Computed values

Calculations on Cr1 Na1 Se2 (R-3m) with mBJ yield a largest spin moment on one atom of 2.854 μB. Measurements on it find an ordered moment of 2.36 μB (for Cr, powder neutron diffraction).
Calculations on F2 Fe1 O2 Sb1 (C2/c) (8 GPa) with HSE03 yield a calculated band gap of 2.05 eV.
Calculations on Ge-II with LDA yield a volume of 17.9 Å³/atom. In experiments on Ge (Fd-3m), the volume is 22.64 Å³/atom (298 K, diffraction).
Calculations on Sn2SSe (Pmn21) (at 6 GPa) with r²SCAN+rVV10 yield a lowest optical phonon at the zone centre (negative if imaginary) of 39.52 cm⁻¹.
Calculations on ScNbC2 (R-3m) (+1% biaxial strain in the (0001) plane) with SevenNet-0 (machine-learned potential) yield a volume of 12.3 Å³/atom.
Calculations on violarite (FeNi2S4) (Fd-3m) with PBEsol yield a volume of 14.1 Å³/atom. In experiments on it, the volume is 15.14 Å³/atom (diffraction).
With PBEsol, we obtain for Pd1 Pt1 Si2 (Pmc2_1) a volume of 14.8 Å³/atom.
Calculations on As1 Ga3 N1 P1 (P3m1) (-2.4% (11-20) biaxial strain) with PBE yield a volume of 18.1 Å³/atom.
Calculations on In1 O3 Sc1 (P6_3/mmc) (lattice parameters set to InGaO3 values) with PBEsol (remark: without LO-TO splitting) yield a top optical phonon of 738 cm-1.
Calculations on Ge1 Si3 Ti2 Zr2 (Pm) with optB88-vdW yield a density of states within about 0.2 eV of the Fermi level of 0.281 states/eV per atom.
Calculations on Al3 Co1 Cu1 (P3m1) with PET-OMat-S (machine-learned potential) yield an elastic constant C44 of 76.76 GPa, a Poisson's ratio (Hill average) of 0.236, a longitudinal speed of sound in a polycrystal of 6.828 km/s, a transverse speed of sound in a polycrystal of 4.013 km/s and an elastic Debye temperature of 546.7 K.
Calculations on Rh (Fm-3m) (at 3 GPa) with PET-OMat-S (machine-learned potential) yield a volume of 13.9 Å³/atom. As measured, Rh (Fm-3m) at ambient pressure has a volume of 13.75 Å³/atom (diffraction).
With PET-MAD-S 1.6 (machine-learned potential), we obtain for C1 Li6 Se1 (P-6m2) a volume of 13.3 Å³/atom.
With r2SCAN, we obtain for Hf1 Pd4 Si1 (Pmmn) a calculated band gap of 0.00 eV.
With vdW-DF-cx, we obtain for Al1 N4 Sc3 (C2/m) (-2.4% (001) biaxial strain) a calculated smallest direct gap of 1.377 eV.
Calculations on cubic K2HfCl6 with PET-OMat-S+D3(BJ) (machine-learned potential) (remark: without LO-TO splitting) yield a top optical phonon of 339 cm-1.